PET-OMat-S (machine-learned potential) predicts that AlB2-type ZrB2 has an elastic constant C44 of 250.6 GPa, a Poisson's ratio (Hill average) of 0.129, a longitudinal speed of sound in a polycrystal of 9.297 km/s, a transverse speed of sound in a polycrystal of 6.068 km/s and an elastic Debye temperature of 910.2 K. Experiment gives ZrB2 (P6/mmm) a C44 of 248 GPa (hexagonal), a Poisson's ratio of 0.15 (hexagonal) and a Debye temperature of 910 K.

GFN1-xTB (tight binding) predicts that hexagonal B2NP (No. 187) (remark: doubtful: it relaxed to a cell whose proportions differ from the given one's by over 8%) has an elastic constant C44 of 4.16 GPa and a Poisson's ratio (Hill average) of 0.420.